U2Si [P-3m1] by r2SCAN meta-GGA → formation energy 0.0 eV atom⁻¹
TlBa2TaO6 [I4/m] by r2SCAN meta-GGA → theoretical density 8.39 g/cm3, decomposition energy ΔEd (compound minus competing phases) -38 meV per atom, atomization energy per atom 5.77 eV atom⁻¹
Mn3SnH [Pm-3m] by r2SCAN meta-GGA → largest local moment 3.18 μB, magnetization 0.00 T, abs(P(EF)) 0.0 %, lowest energy among non-FM spin configurations, referenced to FM -91 meV per magnetic atom
LiTaIrAl [F-43m] by DFT (PBE) → formation energy -0.7 eV atom⁻¹
LaThPN4 [P2_1/m] by r2SCAN+rVV10 → formation energy -1.6 eV atom⁻¹
A-site-ordered perovskite CaCu3Fe4O12 [Im-3] by r2SCAN+U → volume 10 Å3/atom
La2Al2Si3 [R-3m] by r2SCAN meta-GGA → theoretical density 4.08 g/cm3, decomposition energy ΔEd (compound minus competing phases) 131 meV per atom, atomization energy per atom 4.66 eV atom⁻¹, total DOS at the Fermi energy 0.31 per eV per atom
HfZrN3 [C2/m] by r2SCAN meta-GGA → formation energy -1.5 eV atom⁻¹
Ba2Ni3Sb4 [C2/c] by DFT (PBE) → volume 25 Å3/atom
Co3ZnN [Pm-3m] by PBEsol+Gutzwiller → mass enhancement in the Gutzwiller approximation 1.32, Gutzwiller linear specific-heat coefficient γ per f.u. 20.4 mJ/(mol K²), Gutzwiller rms local moment √⟨m_z²⟩ at the most magnetic site 1.42 μB
KZnP [P6_3/mmc] by G0W0 with the Wannier-Mott model (from r2SCAN) → energy of the lowest-lying direct excitonic state at the G₀W₀+BSE level 1.85 eV
BaTlPb [P3m1] by r2SCAN meta-GGA → formation energy -0.6 eV atom⁻¹
LiGaI3 [P-31m] by r2SCAN+rVV10 → theoretical density 4.41 g/cm3, decomposition energy ΔEd (compound minus competing phases) 28 meV per atom, atomization energy per atom 2.65 eV atom⁻¹
BSO4F [Cc], start: r²SCAN by GW (G0W0 from r2SCAN) → calculated electronic band gap 11.0 eV
RbFeCl3 [Cmmm] by r2SCAN+U+rVV10 fit to orders, mean field → molecular-field Néel point (fit to ordered spin states) 234 K
Si2N3H [Cmc21] by an optimally tuned hybrid → calculated electronic band gap 7.8 eV
Co4MnSe4 [R3m] by r2SCAN meta-GGA → calculated electronic band gap 0.0 eV
Mn3W2Cl12 [C2/m] by r2SCAN+U+rVV10 (remark: the magnetic order is undecided) → largest local moment 4.49 μB, magnetization 0.41 T, lowest energy among non-FM spin configurations, referenced to FM -125.2 meV per magnetic atom
Cs2CdGeI6 [Amm2] by r2SCAN meta-GGA → volume 43 Å3/atom
K2CS3 [C2/m] by r2SCAN meta-GGA → theoretical density 1.92 g/cm3, decomposition energy ΔEd (compound minus competing phases) 119 meV per atom, atomization energy per atom 3.71 eV atom⁻¹
FeCl2 [C2221] by DFT (PBE) → volume 21 Å3/atom [measured: FeCl2 (R-3m): volume = 21.91 Å³/atom (diffraction)]
LiV2O3(OH) [P2_1/m] by r2SCAN+U+rVV10 → volume 9 Å3/atom
LiFe2F6 [P1] by r2SCAN+U → formation energy -2.7 eV atom⁻¹
Be2MnO3 [Aea2] by r2SCAN+U → calculated lowest direct bandgap 3.43 eV
Zr2SBr2 [R3m] by r2SCAN+rVV10 → total magnetic moment per atom 0.0 μB/atom
SrMnAsF [P4/nmm] by r2SCAN meta-GGA → calculated lowest direct bandgap 1.34 eV
Ra2AcNbO6 [C2/m] by HSE06 hybrid DFT → formation energy -3.0 eV atom⁻¹
La2Os2O11 [I4/mmm] by r2SCAN meta-GGA → volume 16 Å3/atom
LuVB4 [P6/mmm] by r2SCAN meta-GGA → volume 9 Å3/atom
Y2ZnO2Cl4 [P-4m2] by r2SCAN+rVV10 → elastic shear modulus 24 GPa, Young's modulus E 60 GPa
NiAs-type BaO [P63/mmc] by r2SCAN meta-GGA → elastic shear modulus 30 GPa, Young's modulus E 79 GPa [measured: BaO (rock salt, Fm-3m): shear modulus = 35.55 GPa (single crystal, 298 K, Hill average from single-crystal constants, ultrasonic pulse)]
Cu2HgHfTe4 [P3_1] by HSEsol → total magnetic moment per atom 0.0 μB/atom